First-principles data

Within HSE06, AuCu2Ag (I-4m2) is found to have a mean atomic volume of 14.9 A^3/atom.
monoclinic W₄PtS₁₀ (No. 12) was studied in rev-vdW-DF2, where its mean atomic volume equals 18.7 A^3/atom.
Within LDA, chalcopyrite AGS (No. 122) is found to have a mean atomic volume of 20.5 A^3/atom. Experimentally, AgGaS2 (I-42d) has a volume of 21.30 Å³/atom (diffraction).
Within EAM (force field), tetragonal copper (Cu) (No. 139) (remark: doubtful: it relaxed to a cell whose proportions differ from the given one's by over 8%) is found to have a mean atomic volume of 12.4 A^3/atom. In experiments on Cu (Fm-3m), the volume is 11.58 Å³/atom (diffraction).
Within r²SCAN, In2Se (C2/m) (at 4 GPa) is found to have a mean atomic volume of 24.9 A^3/atom.
Within r²SCAN, hexagonal AuPt₂CoGe₂ (No. 187) is found to have a mean atomic volume of 14.9 A^3/atom.
Within r²SCAN, rhombohedral LiCrTe₂ (No. 166) is found to have a mean atomic volume of 29.3 A^3/atom.
tetragonal ThFe₂Si₂ (No. 139) was studied in PET-OMat-S (machine-learned potential), where its mean atomic volume equals 15.7 A^3/atom.
cubic Sr₂HgGe (No. 221) was studied in r²SCAN, where its mean atomic volume equals 29.8 A^3/atom.
Within r²SCAN, orthorhombic Ti₃CoPd₂Ge₃ (No. 38) (under biaxial strain of -0.5% in the (001) plane) is found to have a mean atomic volume of 14.8 A^3/atom.
Within rev-vdW-DF2, trigonal MoW₃SSe₇ (No. 156) is found to have a mean atomic volume of 20.2 A^3/atom.
monoclinic Na₂ScCrSe₄ (No. 10) (parallel spins) was studied in r²SCAN, where its mean atomic volume equals 21.8 A^3/atom.